At the PBE level, Ti3O5(OH)2 [C2/m, #12] shows a computed smallest direct band-gap energy Eg,dir of 3.18 eV. In the lab, Ti3O5(OH)2 (layered trititanate, C2/m) shows a band gap of 3.65 eV (nanostructure, UV-vis diffuse reflectance).
At the r2SCAN0 level, Rb3Sb2Br9 [P-3m1, #164] shows a computed smallest direct band-gap energy Eg,dir of 3.21 eV. When it is measured, the optical gap is 2.48 eV.
At the HSEsol level, Pb2Nb2O3(SeO3)4 [C2/c, #15] shows a computed smallest direct band-gap energy Eg,dir of 3.88 eV.
According to PBE0, Rb3Ti3O(PO4)3(P2O7) [Pca21, #29] has a computed smallest direct band-gap energy Eg,dir of 5.22 eV. In the lab, Rb3Ti3O(PO4)3(P2O7) (Pca21) shows a band gap of 3.54 eV (orthorhombic, UV-Vis diffuse reflectance).
At the LC-ωPBE level, CsYCdSe3 [Cmcm, #63] (after r2SCAN+rVV10 structural relaxation) shows a computed smallest direct band-gap energy Eg,dir of 7.78 eV. Experimentally, it has an optical gap of 2.54 eV (for light along the 11.1 Å axis, at an unstated temperature, by optical absorption, on a single crystal).
At the HSE06+D3 level, TaCl4 [C2/m, #12] shows a computed smallest direct band-gap energy Eg,dir of 2.16 eV.
According to r2SCAN+D3, BaSi2O5 [Pnma, #62] has a computed smallest direct band-gap energy Eg,dir of 5.72 eV.
According to RPBE, K2Au2SnS4 [P-1, #2] has a computed smallest direct band-gap energy Eg,dir of 2.21 eV.
At the HSEsol level, baddeleyite (ZrO2) shows a computed smallest direct band-gap energy Eg,dir of 5.28 eV. Measurements on it find a smallest direct gap of 5.3 eV (monoclinic, electron energy loss spectroscopy).
At the HSE06+D3 level, RbTbSe2 [R-3m] (remark: 4f levels left out) shows a computed smallest direct band-gap energy Eg,dir of 3.41 eV.
At the r2SCANh level, Fe3Al2Si3O12 garnet shows a computed smallest direct band-gap energy Eg,dir of 2.61 eV.
According to PBE0, LiH [Fm-3m] (on the r2SCAN structure) has a computed smallest direct band-gap energy Eg,dir of 4.64 eV.
According to PBEsol, monoclinic HfO2 [P21/c, #14] has a computed smallest direct band-gap energy Eg,dir of 4.04 eV. When it is measured, the smallest direct gap is 5.61 eV (monoclinic, powder, 300 K, diffuse reflectance).
According to BLYP, double perovskite Ca2AlNbO6 has a computed smallest direct band-gap energy Eg,dir of 3.56 eV.
According to rVV10, monoclinic CuF2 [P21/c] has a computed smallest direct band-gap energy Eg,dir of 0.83 eV.
According to HSE06, hercynite (FeAl2O4) has a computed smallest direct band-gap energy Eg,dir of 3.72 eV.